Simulation summary

Task: estimate the HSE06 hybrid DFT result for the (010) surface of Sn3Ge5C2 in Imm2 (7.7 Å film).
Answer: theoretical band-gap energy 0.00 eV

Task: estimate the HSE06 hybrid DFT result for the (100) surface of IrCu in C2/m (4.3 Å film).
Answer: theoretical band-gap energy 0.00 eV

Task: estimate the HSE06 hybrid DFT result for the (0001) surface of Na3Bi in P-3c1 (14.4 Å film).
Answer: theoretical band-gap energy 0.41 eV
Measurements on Na3Bi (6-layer polytype, P63/mmc) find a band gap of 0.07 eV (film, 4 layers, 4.5 K, scanning tunnelling spectroscopy).

Q: What does r2SCAN+D3(BJ) give for a sheet of CaFAt in P4/nmm (1 layer)?
A: The theoretical band-gap energy is 3.98 eV.